Simulation summary

r2SCAN+rVV10 gives RbUS2 in #166 a site moments (U) of 2.55 μB.
r2SCAN + SOC gives Sc5MnIr6 in Immm an orbital moments (spins along c, Mn) of 0.037 μB and an orbital moments (spins along a, Mn) of 0.035 μB.
r2SCAN + SOC predicts that electrons in HfGeTe in P4/nmm (remark: The undoped crystal's own electrons and holes change the coefficient by 10 μV/K or more up to 10²¹ per cm³ at 300 K, up to 10²¹ at 600 K and up to 10²¹ at 900 K, and the second set's often at heavier doping and lower temperature too. Those values, of which some even have their sign reversed, hang on the overlap, and on giving electrons and holes the same relaxation time. r2SCAN can close a real gap. HSE06 gives these bands no gap) has a Seebeck coefficient at 300 K (doping 1e+18 per cm³) of -3 μV/K and a Seebeck coefficient at 300 K (doping 1e+19 per cm³) of -3 μV/K.
DFT-r2SCAN predicts that BaCaLa2Co in #123 has an electrons outside the atoms per formula unit of 0.12.
r2SCAN + SOC predicts that Zr4Co3Ir in #47 has an orbital moments (spins along a, Ir) of 0.027 μB and an orbital moments (spins along b, Ir) of 0.028 μB.
HSE06 + SOC predicts that cubic perovskite CsYbF3 in Pm-3m (remark: The holes are so heavy that they may hop rather than move in bands, which the calculation assumes) has a undoped Seebeck coefficient (900 K) of -602 μV/K.
DFT-r2SCAN gives Hf(SO4)2 in Pnma (at 300 K) a four phonon percent of heat carrying phonons scattering of 20 and a tunnelling percent of conductivity of 29.
DFT-r2SCAN gives AlVO3 in #11 a mean field temperature of 224 K and a Curie Weiss temperature of -250 K.
DFT-r2SCAN predicts that CaAuGa2Al in #44 has a field gradient Vzz (Au) of -18.4 ×10²¹ V/m² and a field gradient's asymmetry (Au) of 0.03.
r2SCAN with HSE06 band edges predicts that interstitial Ni in anatase TiO2 in I41/amd (in the growth that favours it most) has a formation energy with Fermi level in mid gap of -1.14 eV.
revTPSS predicts that InSb2S4Cl in #12 has a lattice constant a of 20.192 Å, a lattice constant b of 3.851 Å, a lattice constant c of 11.718 Å and a cell angle β of 119.36 degrees. Experiment gives it a = 19.877, b = 3.852, c = 11.484 Å (293 K, X-ray diffraction, on the paper's own axes).
LAK gives LiF (lithium fluoride) a bulk modulus of 78 GPa. When it is measured, the bulk modulus is 67.1 GPa (NaCl structure, 298 K, adiabatic).
r2SCAN+rVV10 gives the 197Au nuclear gamma resonance (NGR) spectrum of RbCeAuSe3 in #63 a quadrupole splitting (Au) of -1.02 mm/s, a field gradient Vzz (Au) of -9.60 ×10²¹ V/m² and a field gradient's asymmetry (Au) of 0.10.
DFT-r2SCAN predicts that Rb3AuF8 in P63mc has a quadrupole coupling size (Au) of 9.99 MHz and a highest NQR line (Au) of 5.00 MHz.
r2SCAN + SOC gives Sc5TiAl4 in #123 an orbital moments (spins along c, Ti) of -0.014 μB and an orbital moments (spins along a, Ti) of -0.016 μB.
r2SCAN+rVV10 predicts that AuF (gold(I) fluoride) in #62 has a field gradient Vzz (Au) of 3.96 ×10²¹ V/m², a field gradient's asymmetry (Au) of 0.09, a quadrupole coupling size (Au) of 52.3 MHz and a highest NQR line (Au) of 26.2 MHz.
r2SCAN + SOC predicts that YCo2Zn10 in #69 has an orbital moments (spins along a, Y) of 0.007 μB.
DFT-r2SCAN predicts that SrPt3Zn2 in #191 has a field gradient Vzz (Pt) of -25.6 ×10²¹ V/m² and a field gradient's asymmetry (Pt) of 0.17.
r2SCAN + SOC predicts that holes in the valence band of Bi2SeS2 in #166 (remark: The undoped crystal's own electrons and holes change the coefficient by 10 μV/K or more up to 10¹⁹ per cm³ at 600 K and up to 10²⁰ at 900 K, and the second set's often at heavier doping and lower temperature too. Those values, of which some even have their sign reversed, hang on the gap, and on giving electrons and holes the same relaxation time. r2SCAN usually makes a gap too narrow. HSE06 gives these bands a gap of 0.62 eV) has a Seebeck coefficient at 900 K (doping 1e+18 per cm³) of -78 μV/K and a Seebeck coefficient at 900 K (doping 1e+19 per cm³) of 104 μV/K.
r2SCAN+rVV10 with HSE06 band edges gives I-42d AgAlS2(101) on I-42d ZnSiAs2(101) (remark: this method missed its lab check) a conduction offset (film less substrate) of 0.41 eV.
DFT-r2SCAN predicts that Ru2RhPt in P4mm has a field gradient Vzz (Pt) of 4.71 ×10²¹ V/m² and a field gradient's asymmetry (Pt) of 0.00.
DFT-r2SCAN predicts that ordered MgSe0.5S0.5 in #115 has a largest Pockels coefficient of 0.10 pm/V, a largest n3r of 0.80 pm/V and a largest n3r over the permittivity along the field of 0.12 pm/V.
DFT-r2SCAN predicts that the 193Ir Mössbauer spectrum of Cr2FeIr in Immm has a quadrupole splitting (Ir) of 0.87 mm/s, a field gradient Vzz (Ir) of 5.19 ×10²¹ V/m² and a field gradient's asymmetry (Ir) of 0.74.
DFT-r2SCAN predicts that La2TaPt3Si4 in #115 has a quadrupole coupling size (Ta) of 93.2 MHz and a highest NQR line (Ta) of 20.0 MHz.